At the rev-vdW-DF2 level, SnZnS2 (P4mm) shows a density of states within about 0.2 eV of the Fermi level of 0.179 states/eV per atom and a mean Fermi velocity of 4.180 10⁵ m/s. At the GGA-PBEsol level, VNi4Si10 (R-3m) shows a density of 4.711 g/cm³, a mean distance to the nearest neighbour of 2.324 Å, a lattice constant a of 3.766 Å, a lattice constant c of 48.78 Å and a mean distance from the V site to its 8 nearest neighbours of 2.470 Å. At the MACE-MPA-0 (machine-learned potential) level, MgZnO2 (P-4m2) shows an elastic constant C44 of 70.29 GPa, a Poisson's ratio (Hill average) of 0.337, a longitudinal speed of sound in a polycrystal of 6.576 km/s, a transverse speed of sound in a polycrystal of 3.257 km/s and an elastic Debye temperature of 472.1 K. According to GGA-PBEsol, YRh2Ge2 (I4/mmm) has a density of states within about 0.2 eV of the Fermi level of 0.472 states/eV per atom, a Drude plasma energy (mean over directions) of 4.100 eV, a Drude plasma energy (in the basal plane) of 3.384 eV, a Drude plasma energy (along c) of 5.246 eV, a resistivity times mean free path, ρλ (mean over directions) of 15.94 10⁻¹⁶ Ω m² and a resistivity times mean free path, ρλ (in the basal plane) of 20.83 10⁻¹⁶ Ω m². According to GGA-PBEsol, LiNbO3-type magnesium metasilicate (remark: without LO-TO splitting) has a highest zone-center phonon frequency of 831 cm⁻¹. Experiment gives MgSiO3 (R-3) a highest zone-centre phonon of 802 cm⁻¹ (powder, 293 K, Raman spectroscopy). According to PBE+D3(BJ), TiSSe (P3m1) has a bulk modulus of 41 GPa. According to PET-MAD-S 1.6 (machine-learned potential), Sr2Cu2SiGe (Pmm2) ((001) in-plane biaxial strain of -2%) has an energy relative to the unstrained cell of 5.447 meV/atom and a mean in-plane stress, positive in tension of -1.909 GPa. According to DFT-LDA, CrMnSb2 (Pnnm) (on the lattice of CrMnAs2) has a net magnetic moment of 0.83 μB per atom. At the GGA-PBEsol level, ZrNbC2 (R-3m) shows a volume of 11.8 Å³ per atom. At the GGA-PBEsol level, Al3GaO6 (R3) shows a mean electron effective mass of 0.36 electron masses. According to HSEsol, strontium zirconate (SrZrO3) (Pnma) (-1.5% uniaxial deformation along [010]) has a calculated band gap of 5.35 eV. According to GGA-PBEsol, YInAlN3 (P4mm) has a volume of 12.1 Å³ per atom. At the HSE06@PBE level, Na6Cl5I (Cmmm) ((001) in-plane biaxial strain of +1.5%) shows a calculated band gap of 5.61 eV. At the GGA-PBEsol level, HfZr2NbO8 (P-4m2) (+3% [100] uniaxial strain, lateral dimensions fixed) (remark: doubtful) shows a density of states within about 0.4 eV of the Fermi level of 0.249 states/eV per atom. According to MACE-MPA-0+D3(BJ) (machine-learned potential), HZO (HfZrO4) (P-4m2) ([001], [110] shear strain component = +4.5%) has a lowest optical phonon at the zone centre (negative if imaginary) of 84.46 cm⁻¹. According to GFN1-xTB (tight binding), WSSe (Cm) ((100) in-plane biaxial strain of -0.8%) has a calculated band gap of 1.51 eV. As measured, WSSe (P3m1) has an optical gap of 1.89 eV (film, 1 layer, 4 K, reflectance contrast and photoluminescence). According to rev-vdW-DF2, Sc3AlB2N6 (Amm2) has a density of 3.227 g/cm³, a mean distance to the nearest neighbour of 1.711 Å, a lattice constant a of 5.379 Å, a lattice constant b of 2.897 Å, a lattice constant c of 17.66 Å and a mean distance from the Sc site to its 3 nearest neighbours of 2.026 Å. According to HSE06@PBE, Cd2ZnF6 (Immm) (pressurized to 6 GPa) has a calculated smallest direct gap of 5.431 eV. According to GGA-PBEsol, LuScInN3 (Imm2) has a formation energy of -1.26 eV per atom. According to GGA-PBE, SnGe2Si7 (R3m) (+2.25% biaxial strain in (0001), no Poisson relaxation) has a mean distance to the nearest neighbour of 2.418 Å, a shortest distance from Ge to its first shell of neighbours of 2.447 Å and a longest distance from Ge to its first shell of neighbours of 2.695 Å. According to HSE, fluorite hafnium oxide has a calculated band gap of 5.42 eV. When HfO2 (phase not stated) is measured, the band gap is 5.93 eV. At the GGA-PBEsol level, calcium hydride (CaH2) (Fm-3m) (pressurized to 1.5 GPa) shows a lattice constant a of 5.313 Å, a density of 1.864 g/cm³, a mean distance to the nearest neighbour of 2.301 Å, a shortest distance from H to its first shell of neighbours of 2.301 Å, a longest distance from H to its first shell of neighbours of 2.301 Å and a change in volume of -3.000 %. Experimentally, CaH2 (Pnma) at ambient pressure has a density of 1.9 g/cm³ (298 K). According to GGA-PBEsol, BaMn2Sb2 (I4/mmm) (-1.2% uniaxial deformation along [110]) (remark: not the ground state) has a mean transverse strain of 0.495 %. At the PET-OMAD-S (machine-learned potential) level, TaVN2 (Pmm2) (remark: without LO-TO splitting) shows a highest zone-center phonon frequency of 624 cm⁻¹.